Simulation summary

Formula; Symmetry; System; Functional; Remark; Result; observed
monoclinic Cu₂AlGaTe₄; Pc, no. 7; -; GAM; -; energy of formation -0.11 eV/atom; -
orthorhombic La₄GeAsSe₂; Imma, no. 74; Imma order with 62% unlike pairs; r²SCAN; -; "density of states within about 0.4 eV of the Fermi level 0.302 states/eV per atom; energy relative to the P2/m order 4.502 meV/atom"; -
orthorhombic Cr₂Se₂ClI; Pmm2, no. 25; -; HSE; -; calculated band gap 0.98 eV; -
Rb2KCu3Bi2; R-3m; -; HSE; -; calculated smallest direct gap 1.824 eV; -
tetragonal Pt₃PdNi₄; P4mm, no. 99; -; LDA; -; volume 12.4 Å³/atom; -
tetragonal MnBiNO; P4/nmm, no. 129; at 12 GPa; PBEsol+DMFT; -; "largest lasting moment of a d shell in the paramagnet 3.152 μB; largest instantaneous moment of a d shell 3.425 μB"; -
tetragonal Hf₃Sb₄; I4/mmm, no. 139; -; GGA-PBEsol; -; energy of formation -0.47 eV/atom; -
monoclinic AgCd₂GaSe₄; Cm, no. 8; -1% biaxial strain in the (010) plane; SevenNet-0+D3(BJ) (machine-learned potential); -; "energy relative to the unstrained cell 0.846 meV/atom; mean in-plane stress, positive in tension -0.491 GPa"; -
MnFe3Si4; R3; -; GGA-PBEsol; -; volume 10.8 Å³/atom; -
tetragonal Ti₃NbCo₂; P4/mmm, no. 123; -; GGA-PBEsol; -; volume 14.1 Å³/atom; -
tetragonal Pb₃Ge₂Sn; I4̄m2, no. 119; -; SevenNet-0 (machine-learned potential); without LO-TO splitting; top optical phonon 180 cm-1; -
hexagonal tungsten disulfide; P6̄m2, no. 187; at 1 GPa; HSE06+D3; -; volume 18.0 Å³/atom; WS2 (R3m) at ambient pressure: volume = 17.74 Å³/atom (diffraction)
tetragonal CaAuGa₆; P4/mmm, no. 123; at 15 GPa; GGA-PBEsol; -; volume 16.7 Å³/atom; -
HfTaSi4C6; Cm; -; r²SCAN; -; "reflectance at 589 nm 23.59 %; refractive index at 589 nm 2.844; extinction coefficient at 589 nm 0.332; refractive index at 193 nm 1.871; extinction coefficient at 193 nm 1.664"; -
tetragonal ScCrIr₆; P4/mmm, no. 123; -; SevenNet-l3i5 (machine-learned potential); without LO-TO splitting; top optical phonon 266 cm-1; -
tetragonal SrBi₄O₆Br₂; I4/mmm, no. 139; -; r2SCAN+D3(BJ); -; "lattice constant a 3.940 Å; lattice constant c 31.82 Å; density 7.929 g/cm³; mean distance to the nearest neighbour 2.409 Å"; -